- K4AgAuSbAs (Cm), +0.75% biaxial strain in the (001) plane: GLLB-SC calculated Eg^dir 2.586 eV
- magnesium telluride MgTe (P6₃mc, hexagonal), +3% strain along the [11-20] axis, no transverse cell relaxation: HSE06@PBE calculated Eg^dir 3.050 eV; vs observed: unstrained MgTe (F-43m): band gap = 3.5 eV (quoted in the Experimental column of Table 1)